When Cu2ZnGeTe4 (space group I-42m) (+3% uniaxial strain along [001], other dimensions held) is calculated with DFT-PBEsol, the lowest optical phonon at the zone centre (negative if imaginary) is 54.83 cm⁻¹.
When tungsten(VI) oxide (space group P4/nmm) is calculated with DFT (r2SCAN), the energy relative to the P-421m structure is 5.78 meV/atom.
When ordered Sc2Hf0.5Zr0.5O5 (space group Amm2) is calculated with MACE-MPA-0+D3(BJ) (machine-learned potential), the shear modulus (Hill average) is 65.77 GPa, the Young's modulus (Hill average) is 173.8 GPa, the Poisson's ratio (Hill average) is 0.321, the longitudinal speed of sound in a polycrystal is 7.338 km/s, the transverse speed of sound in a polycrystal is 3.764 km/s and the elastic Debye temperature is 525.5 K.
When AsGePd (space group F-43m) is calculated with DFT (r2SCAN), the formation energy is -0.12 eV per atom.
When Co2Ni5 intermetallic (space group Immm) ([100] axis strained uniaxially by +1%) is calculated with MEAM (force field), the volume is 11.0 Å³ per atom.
We ran SevenNet-l3i5 (machine-learned potential) on wurtzite aluminum antimonide (-0.5% equibiaxial strain in (11-20)) and found that its volume is 30.1 Å³ per atom. As measured, unstrained AlSb (F-43m) has a volume of 28.86 Å³/atom (diffraction).
When CdZn3S2Te2 (space group P-4m2) (-0.8% biaxial strain in the (001) plane) is calculated with HSE06@PBE, the computed band gap is 1.54 eV.
We ran MACE-MPA-0 (machine-learned potential) on Mn3Co2O5 (space group R-3m) and found that its volume is 11.0 Å³ per atom.
When Al6N5P (space group Cm) is calculated with DFT-PBE, the formation energy is -1.22 eV per atom.
We ran SevenNet-0 (machine-learned potential) on Li3AuO3 (space group P42/mnm) and found that its volume is 11.1 Å³ per atom. When it is measured, the volume is 10.60 Å³/atom (diffraction).
When ordered Hf0.5Zr0.5O2 (space group P2_1/m) (in the HfTiO4 lattice) is calculated with DFT-PBEsol, the computed smallest direct gap is 4.900 eV.
When the silver indium chloride AgInCl4 (space group C2/m) (+1.5% equibiaxial strain in (100)) is calculated with DFT (LDA), the lowest optical phonon at the zone centre (negative if imaginary) is 34.30 cm⁻¹.
When the silver manganese tantalum oxide AgMnTaO4 (space group P4_322) is calculated with PBE+U, the formation energy is -2.25 eV per atom.
We ran PET-MAD-S 1.6 (machine-learned potential) on ordered CuGa1.5Al1.5 (space group P-4m2) and found that its shear modulus (Hill average) is 20.17 GPa, its Young's modulus (Hill average) is 56.24 GPa, its elastic constant C11 is 146.5 GPa, its elastic constant C12 is 60.44 GPa, its elastic constant C13 is 59.42 GPa and its elastic constant C33 is 146.2 GPa.
We ran PET-OMat-S (machine-learned potential) on the hafnium titanium nitride HfTiN (space group Cmmm) ([100] axis strained uniaxially by -1.5%) and found that its volume is 13.8 Å³ per atom.
We ran SCAN on the potassium lead selenide K2Pb2Se5 (space group C2/c) and found that its formation energy is -0.70 eV per atom.
When GeLaPt2Si (space group Pmm2) (+4.5% equibiaxial strain in (100)) is calculated with DFT-PBE, the volume is 20.3 Å³ per atom.
We ran DFT (LDA) on cubic gallium(III) nitride (external pressure of 4.5 GPa) and found that its mean electronic relative permittivity is 5.637. In experiments on GaN (zinc blende, F-43m) at ambient pressure, the electronic permittivity is 5.35 (single crystal, 300 K).
We ran DFT-PBEsol on RuCuAl4 intermetallic (space group P4/mmm) (external pressure of 2.5 GPa) and found that its lattice constant a is 4.235 Å, its lattice constant c is 5.380 Å, its density is 4.690 g/cm³, its mean distance to the nearest neighbour is 2.503 Å and its mean distance from the Ru site to its 10 nearest neighbours is 2.538 Å.
We ran DFT-PBEsol on GdOPZn (space group R-3m) ([1-100] axis strained uniaxially by -0.5%) and found that its mean transverse strain is 0.133 %.
We ran SCAN on AsGe2O5Sc (space group P3m1) (in the Ge2SbScO5 lattice) and found that its density of states within about 0.2 eV of the Fermi level is 0.272 states/eV per atom.
We ran DFT-PBEsol on the tin zirconium telluride SnZrTe3 (space group R3m) and found that its volume is 36.5 Å³ per atom.
We ran hybrid DFT (HSE06) on In5BN6 (space group P3m1) and found that its computed band gap is 0.78 eV.
When Fe7Co4Ni3 intermetallic (space group Pm) is calculated with DFT-PBEsol, the density of states within about 0.4 eV of the Fermi level is 1.127 states/eV per atom, the spin polarisation near the Fermi level is -27.85 % and the largest spin moment on one atom is 2.529 μB.
When C4PbSi3 (space group P3m1) is calculated with MACE-MPA-0 (machine-learned potential) (remark: without LO-TO splitting), the highest zone-center phonon frequency is 784 cm⁻¹.
When the vanadium selenide V2Se5 (space group Pbam) (external pressure of 10 GPa) is calculated with DFT-PBEsol, the density of states within about 0.4 eV of the Fermi level is 0.651 states/eV per atom, the spin polarisation near the Fermi level is 16.97 % and the largest spin moment on one atom is 0.747 μB.
When GeO2 (space group Fm-3m) is calculated with DFT-PBE (remark: doubtful: it includes the strain energy of another functional's geometry), the formation energy is -0.90 eV per atom. Experiment gives GeO2 (phase not stated) a formation enthalpy of -551 kJ/mol (298 K).
We ran DFT (LDA) on ordered In0.5Ga0.5AlO3 (space group R3) (-1.2% equibiaxial strain in (0001)) (remark: doubtful) and found that its hole mass (harmonic mean over directions) is 1.611 m_e.
When the calcium iron aluminum oxide Ca2FeAl2O6 (space group P1) is calculated with PBE+U, the net magnetic moment is 0.35 μB per atom.
When the ruthenium cobalt palladium silicide RuCoPdSi6 (space group Imm2) is calculated with DFT-PBE, the volume is 14.5 Å³ per atom.
When TiTaRu2 intermetallic (space group P4/mmm) is calculated with DFT-PBE, the density of states within about 0.2 eV of the Fermi level is 0.822 states/eV per atom, the mean Fermi velocity is 3.305 10⁵ m/s, the shear modulus (Hill average) is 78.67 GPa, the Young's modulus (Hill average) is 212.0 GPa, the elastic constant C11 is 348.3 GPa and the elastic constant C12 is 141.6 GPa.
When Ga2MgS2Se2 (space group C2) (+1.5% equibiaxial strain in (001)) is calculated with CHGNet 0.3.0 (machine-learned potential), the energy relative to the unstrained cell is 1.518 meV/atom and the mean in-plane stress, positive in tension is 0.669 GPa.